First-principles data

formula  symmetry  experiment  method  result
BaAl2SiS6  P1  -  r2SCAN meta-GGA  energy offset between the first and second valence bands 0.18 eV
PuYCsBr₆  P-31c, trigonal  -  r2SCAN+U  net magnetic moment μ 0.7 μB per atom
MgIrPtZn  F-43m  -  r2SCAN meta-GGA  electronic density of states N(E_F) with SO coupling 0.28 per eV per atom; cohesion energy calculated with SO coupling 4.17 eV per atom
BiHf₂P  P6₃/mmc, hexagonal  -  r2SCAN meta-GGA  lightness (L*) 73; CIELAB red-green coordinate a* 1; CIELAB b* 2; C* value in CIELAB color space 2
Mn₄YB  P6/mmm, hexagonal  -  r2SCAN meta-GGA  formation energy per atom -0.2 eV per atom
Co2CrS4  Imma  -  r2SCAN shifted to the HSE06 gap  calculated onset energy in excess of the band gap E_g 0.50 eV; direct absorption edge (α = 10 μm⁻¹) 2.05 eV; coefficient of direct absorption for 589 nm light 16 per μm; theoretical maximum power conversion efficiency of a 0.5 μm thick solar cell from direct absorption 17.2 %
Ga₂CuAgSe₄  I-4, tetragonal  -  r2SCAN shifted to the HSE06 gap  calculated onset energy in excess of the band gap E_g 0.12 eV; direct absorption edge (α = 10 μm⁻¹) 2.54 eV; coefficient of direct absorption for 589 nm light 6.1 per μm; theoretical maximum power conversion efficiency of a 0.5 μm thick solar cell from direct absorption 30.4 %
BaZrO₃ (barium zirconate)  Imma, orthorhombic  BaZrO3 (cubic perovskite, Pm-3m): smallest direct gap = 4.86 eV (UV-visible transmittance)  r2SCAN meta-GGA  calculated direct band gap 3.74 eV
PaRbSe₂S  P4/mmm, tetragonal  -  r2SCAN+rVV10  electron effective mass in the ab plane 5.6 m0; electron mass parallel to the c-axis 3.5 m0
Cu2Se3S  Pm  -  r2SCAN meta-GGA  G 28.4 GPa; tensile modulus 75.6 GPa; Poisson ratio (ν) 0.33; density ρ 5.84 g/cm^3; bulk modulus under hydrostatic loading 74.0 GPa; elastic anisotropy (universal index) 0.78
Al₄In₃ZnBa₂  P-4m2, tetragonal  -  r2SCAN meta-GGA  5p orbital population per Ba atom (occupied states) 5.9; occupied Ba 5p band centre relative to E_F -13.71 eV; 3d orbital population per Zn atom (occupied states) 10; occupied Zn 3d band centre relative to E_F -7.29 eV; 5s orbital population per In atom (occupied states) 1.1; occupied In 5s band centre relative to E_F -6.06 eV
Al₃RhHf₂  P6₃/mmc, hexagonal  -  r2SCAN meta-GGA  shortest Rh–Al bond length 2.59 Å; shortest Hf–Al bond length 3.01 Å